First-principles data

DFT (LDA) run on MnCuAl4 (I422) finished: density of states within about 0.4 eV of the Fermi level = 0.481 states/eV per atom, spin polarisation near the Fermi level = 26.12 %, largest spin moment on one atom = 0.928 μB
MACE-MPA-0 (machine-learned potential) run on AlPb5S2Se2Te2 (Cm), far configuration finished: interaction energy of the pair (negative for attraction) = 0.625 eV
DFT (r2SCAN) run on MoGeSi (I4mm), (110) slab, 11.5 Å thick finished: work function = 4.15 eV
DFT-PBE run on MgZn2O3 (Cm) finished: calculated widest gap near the Fermi level = 1.408 eV, calculated gap between filled and empty levels = 1.408 eV; vs experimental value: MgZn2O3 (alloy, P63mc): band gap = 3.99 eV (film, optical transmission)
DFT (r2SCAN) run on Nb3VO8 (Immm) finished: density = 5.504 g/cm³, mean distance to the nearest neighbour = 2.000 Å, lattice constant a = 6.065 Å, lattice constant b = 6.727 Å, lattice constant c = 6.768 Å, mean distance from Nb to its 6 nearest neighbours = 2.026 Å
GFN1-xTB (tight binding) run on GeSi7 (Pmm2), P on the Ge site, substitution level 1/4 finished: calculated widest gap near the Fermi level = 0.330 eV, calculated gap between filled and empty levels = 0.000 eV
PBE+U run on rutile TiO2 (P42/mnm), P substituting for O, 1 in 16 (remark: doubtful) finished: net spin moment of the cell = 1 μB
GLLB-SC run on SnPtS2Se2 (Pm), two-dimensional crystal, 1-layer-thick film finished: calculated band gap = 1.52 eV
DFT-PBEsol run on wurtzite CdTe (P63mc), (10-10) surface, 4.0 Å film finished: calculated band gap = 1.77 eV; vs experimental value: CdTe (P63mc): band gap = 1.47 eV (film, UV-Vis absorption)
r²SCAN+rVV10 run on TiNb2TaC4 (P2/m), neutral Ta antisite on the Nb site (site 2 of 2), 32-atom supercell finished: density of states within about 0.4 eV of the Fermi level = 0.318 states/eV per atom
rVV10 run on orthorhombic manganese phosphide, (001) slab, 11.7 Å thick finished: net magnetic moment = 0.84 μB/atom
DFT-PBEsol run on rutile iridium oxide finished: volume = 10.6 Å³/atom; vs experimental value: volume = 10.68 Å³/atom (diffraction)
DFT-PBE run on Ta2Se5 (Pmmn), two-dimensional crystal, 1-layer-thick film finished: ionization energy = 6.12 eV
PBE+D3(BJ) run on W2Mo2S7Se (Pm), two-dimensional crystal, 1-layer-thick film finished: mean distance to the nearest neighbour = 2.414 Å, height between the outermost atoms = 3.352 Å, lattice constant a = 3.171 Å, lattice constant b = 10.98 Å
PET-OMAD-S (machine-learned potential) run on ZrTiC2 (Pmmn), (010) surface, 9.6 Å film finished: surface energy = 2.90 J/m2
PET-MAD-S 1.6 (machine-learned potential) run on GeSi3C3Sn (P3m1) finished: formation energy = 0.27 eV/atom
DFT (LDA) run on HfSSe (P3m1), sheet, 2 layers (remark: doubtful) finished: ionization energy = 5.73 eV
PBE+D3(BJ) run on Hf3ZrN4Cl4 (Cm), two-dimensional crystal, 1-layer-thick film finished: mean distance to the nearest neighbour = 2.319 Å, height between the outermost atoms = 6.233 Å, lattice constant a = 3.572 Å, lattice constant b = 6.188 Å
DFT-PBEsol run on InN (indium nitride) (F-43m) finished: volume = 15.5 Å³/atom; vs experimental value: InN (P63mc): volume = 15.39 Å³/atom (diffraction)
PBE0 run on AsPI6 (R3) finished: calculated band gap = 3.23 eV
DFT-PBEsol run on ScBiO2Se (Cmcm) finished: formation energy = -1.96 eV/atom
SevenNet-l3i5 (machine-learned potential) run on HfNb5N6 (P-6m2) finished: formation energy = -1.19 eV/atom
DFT (r2SCAN) run on ilmenite-type nickel titanate, (10-11) slab, 8.4 Å thick finished: net magnetic moment = 0.40 μB/atom
rev-vdW-DF2 run on HfSeTe (P3m1), two-dimensional crystal, 1-layer-thick film (remark: doubtful: it includes the strain energy of another functional's geometry) finished: cleavage energy = 0.33 J/m2
r²SCAN+D3(BJ) run on Sc4O3Se2S (C2), (100) slab, 13.2 Å thick (remark: doubtful: the cells may differ in a second way, such as a distortion that only some of them made, so their differences needn't come from the stated change) finished: ionization energy = 5.34 eV
DFT (LDA) run on Ti3SiO8 (P-4m2) finished: volume = 21.8 Å³/atom
DFT-PBEsol run on zinc-blende AlAs (F-43m), neutral As vacancy, 32-atom cell, As-rich finished: formation energy = 4.08 eV
DFT-PBEsol run on wurtzite magnesium selenide (P6_3mc), (10-10) slab, 11.0 Å thick finished: ionization energy = 6.26 eV
DFT (r2SCAN) run on PdNiGeSi (Pmn2_1) (remark: doubtful: it includes the strain energy of another functional's geometry) finished: formation energy = -0.36 eV/atom
DFT-PBE run on ZnCdO2 (P4/mmm) finished: shear modulus (Hill average) = 49.01 GPa, Young's modulus (Hill average) = 131.7 GPa, energy of mixing from CdO and ZnO in the Fm-3m structure = 98.87 meV/atom, Poisson's ratio (Hill average) = 0.344, longitudinal speed of sound in a polycrystal = 5.336 km/s, transverse speed of sound in a polycrystal = 2.603 km/s
PBE+D3(BJ) run on Ca2ZnN2 (I4/mmm) (remark: doubtful: it includes the strain energy of another functional's geometry) finished: formation energy = -0.84 eV/atom; vs experimental value: formation enthalpy = -378.9 kJ/mol (powder, high-temperature oxide melt drop solution calorimetry)
DFT-PBEsol run on wurtzite magnesium oxide, neutral vacancy on the O sublattice, 48-atom supercell, O-rich conditions (remark: doubtful: it includes the strain energy of another functional's geometry) finished: formation energy = 6.23 eV